First-principles data

crystal & space group & system & theory & remark & result & expt. \\
\hline
tetragonal FeSe & P4/nmm & - & GGA-PBE & doubtful & average DOS within approximately ±0.2 eV of the Fermi level 0.756 states/eV per atom; mean magnitude of the group velocity on the Fermi surface 2.494 10⁵ m/s & - \\
zinc-blende InP & - & - & PBE+D3(BJ) & - & volume 25.8 Å3/atom & volume 25.03 Å³/atom (diffraction) \\
tetragonal Pb$_2$ZnBr$_6$ & I4/mmm & - & r2SCAN+rVV10 & - & calculated energy gap 1.52 eV & - \\
TaVO5 & Pm & at 4.5 GPa & GGA-PBE & - & volume 12.2 Å3/atom & TaVO5 (Pnma) at ambient pressure: volume 16.19 Å³/atom (diffraction) \\